Crystal  Symmetry  System  Functional  Remark  Result  observed
wurtzite gallium(III) phosphide  P63mc  -  DD-RSH-CAM  -  calculated band gap 2.19 eV  GaP (P63mc): band gap = 2.19 eV (nanostructure, film, 10 K, photoluminescence excitation)
tetragonal Ge2 Ir1 Pd1 Ru4  P-4m2  -  PBEsol  -  density 12.84 g/cm³; mean distance to the nearest neighbour 2.671 Å; lattice constant a 3.819 Å; lattice constant c 7.518 Å; mean distance from the Ru site to its 12 nearest neighbours 2.687 Å  -
trigonal Pd3 Pt2 Si4  P3m1  at the lattice parameters of Pt2Ni3Si4  HISS  doubtful: it relaxed to a cell whose proportions differ from the given one's by over 8%  calculated band gap 0.00 eV  -
rhombohedral Mg1 Sb1 Se3  R-3  -  r²SCAN+D3(BJ)  -  density 4.820 g/cm³; mean distance to the nearest neighbour 2.546 Å; lattice constant a 6.675 Å; lattice constant c 20.52 Å; mean distance from the Sb site to its 4 nearest neighbours 2.554 Å  -
tetragonal Co1 Ni1 Si2 V2  P-4m2  -  mBEEF  doubtful  spin polarisation near the Fermi level 89.03 %  -
cubic Hg1 K1 Rb1 Sb1  F-43m  -  PET-OMAD-S (machine-learned potential)  -  energy relative to the P-6m2 structure 48.48 meV/atom  -
triclinic C10H6Br2AgI4N2  P-1  external pressure of 1 GPa  MS1  -  calculated band gap 0.00 eV  -
cubic Co1 Pt3  Pm-3m  ε_biax = -1% in the (110) plane  PBEsol  -  volume 13.9 Å³ per atom  unstrained Co1 Pt3 (Pm-3m): volume = 14.06 Å³/atom (diffraction)